Computed values

## cubic Ca8Co (Fm-3m), -1.5% uniaxial deformation along [110]
GAM results
energy relative to the unstrained cell: 0.673 meV/atom
uniaxial stress, positive in tension: -0.501 GPa

## monoclinic ordered AgCNTe0.75S0.25 (Pm), ε_biax = +4.5% in the (001) plane
evGW0@r2SCAN results
remark: doubtful
extinction coefficient at 589 nm: 0.000

## orthorhombic Ga5InP6 (Pmm2), under +2.25% shear between [100] and [010]
GFN1-xTB (tight binding) results
energy relative to the unstrained cell: 0.925 meV/atom
shear stress: 0.582 GPa

## tetragonal ILaO4Y2 (P4/mmm)
HSE06 results
computed smallest direct gap: 3.287 eV

## tetragonal FNiO3Sr2 (P4/nmm)
optB86b-vdW results
remark: doubtful: it includes the strain energy of another functional's geometry
formation energy: -2.57 eV/atom

## orthorhombic BiLa3LuSb3 (Amm2), +1.5% (001) biaxial strain, out-of-plane dimension fixed
r²SCAN results
density of states within about 0.2 eV of the Fermi level: 0.081 states/eV per atom
energy relative to the unstrained cell: 5.852 meV/atom
mean in-plane stress, positive in tension: 1.870 GPa

## tetragonal CeCoGeH (P4/nmm), -2.4% (110) biaxial strain, out-of-plane dimension fixed
r2SCAN-L results
remark: doubtful: the average over energy may be far from the value at the Fermi level itself, and can even change the other way
density of states within about 0.2 eV of the Fermi level: 1.008 states/eV per atom

## LaP (Fm-3m), on the lattice of AmP
GGA-PBEsol results
density of states within about 0.2 eV of the Fermi level: 0.163 states/eV per atom
mean Fermi velocity: 3.827 10⁵ m/s

## Cu2ZnGeS2Te2 (C2), +2.4% biaxial strain in the (001) plane, other dimensions held
SevenNet-l3i5+D3(BJ) (machine-learned potential) results
energy relative to the unstrained cell: 11.09 meV/atom
mean in-plane stress, positive in tension: 3.162 GPa

## monoclinic AlGa2P3 (Cm), 4 GPa
GFN1-xTB (tight binding) results
volume: 21.0 Å³/atom

## rhombohedral CN4Nb5 (R-3m)
SevenNet-0 (machine-learned potential) results
volume: 11.1 Å³/atom

## orthorhombic Ba3SSe2 (Immm)
LDA (VWN) results
computed band gap: 1.87 eV

## CoSi2 (P6/mmm)
GGA-PBEsol results
volume: 12.2 Å³/atom
observed: CoSi2 (Fm-3m): volume 12.87 Å³/atom (diffraction)

## orthorhombic CdH2 (Pnma), keeping the CaH2 lattice
GGA-PBEsol results
mean distance to the nearest neighbour: 1.812 Å
mean distance from the Cd site to its 9 nearest neighbours: 2.436 Å

## rhombohedral mercury sulfide (R3m), keeping the CdS lattice
r²SCAN results
computed band gap: 0.00 eV
observed: unstrained HgS (hexagonal, P3121): band gap 2.0 eV (300 K)

## cubic Cd8Cu3Ir (Pm-3m), keeping the Cu3IrIn8 lattice
HSE06 results
bulk modulus: 55 GPa

## tetragonal BaCu2O2 (I4_1/amd), +2% uniaxial deformation along [100]
optB88-vdW results
computed smallest direct gap: 1.223 eV

## tetragonal hafnium germanate (I-4m2)
GGA-PBEsol results
computed band gap: 2.99 eV

## rhombohedral ordered In0.25Sc0.75N (R3m), ε_biax = +2.4% in the (0001) plane
GGA-PBEsol results
electron effective mass: 0.29 m_e

## Mn5Ni7 (Cmmm)
GGA-PBEsol results
remark: doubtful
longitudinal speed of sound in a polycrystal: 6.017 km/s
transverse speed of sound in a polycrystal: 3.437 km/s
elastic Debye temperature: 514.9 K

## rhombohedral Fe3Sn2 (R-3m), ε_biax = +3% in the (0001) plane
GGA-PBEsol results
volume: 16.1 Å³/atom

## La4PdAg3 (Pmm2), -0.75% biaxial strain in the (001) plane
TASK results
density of states within about 0.2 eV of the Fermi level: 0.738 states/eV per atom

## tetragonal Fe2Ni3PtV2 (I4mm), keeping the Mn2Fe2PtNi3 lattice
r²SCAN results
remark: doubtful: it relaxed to a cell whose proportions differ from the given one's by over 8%
bulk modulus: 154 GPa

## Rb2AuNiF6 (Fm-3m)
GGA-PBEsol results
magnetic moment: 0.10 μB/atom

## Ca5S4Se (C2/m)
evGW0@r2SCAN results
computed band gap: 4.46 eV

## tetragonal zinc selenide (P4_2/mnm), ε_biax = -1.5% in the (100) plane
r²SCAN results
hole mass (harmonic mean over directions): 0.376 m_e
energy relative to the unstrained cell: 1.863 meV/atom
mean in-plane stress, positive in tension: -0.663 GPa
observed: unstrained ZnSe (phase not stated): hole mass 0.6 m_e (300 K, zincblende and wurtzite not distinguished)

## GeSn8C (R3m)
PET-OMAD-S (machine-learned potential) results
shear modulus (Hill average): 16.78 GPa
Young's modulus (Hill average): 44.97 GPa
elastic constant C11: 66.61 GPa
elastic constant C12: 33.94 GPa
elastic constant C13: 32.85 GPa
elastic constant C33: 94.11 GPa

## orthorhombic yttrium chromite (Pnma), -0.8% uniaxial deformation along [100]
PET-OMat-S (machine-learned potential) results
remark: not the ground state
energy relative to the unstrained cell: 0.528 meV/atom
uniaxial stress, positive in tension: -1.901 GPa

## hexagonal Co3CuHf2 (P6_3/mmc)
r²SCAN results
density of states within about 0.4 eV of the Fermi level: 0.773 states/eV per atom
spin polarisation near the Fermi level: -23.67 %
largest spin moment on one atom: 1.493 μB

## pre-perovskite lead titanate (I4/m), -1.2% uniaxial deformation along [001]
r²SCAN results
mean transverse strain: 0.569 %

## tetragonal Pb2Ti5Zn (I4/mmm)
r²SCAN results
density: 8.004 g/cm³
mean distance to the nearest neighbour: 2.870 Å
lattice constant a: 4.238 Å
lattice constant c: 16.61 Å
mean distance from the Pb site to its 12 nearest neighbours: 3.075 Å

## monoclinic MoPt2Se3Te3 (Cm)
HSE06 results
computed band gap: 0.00 eV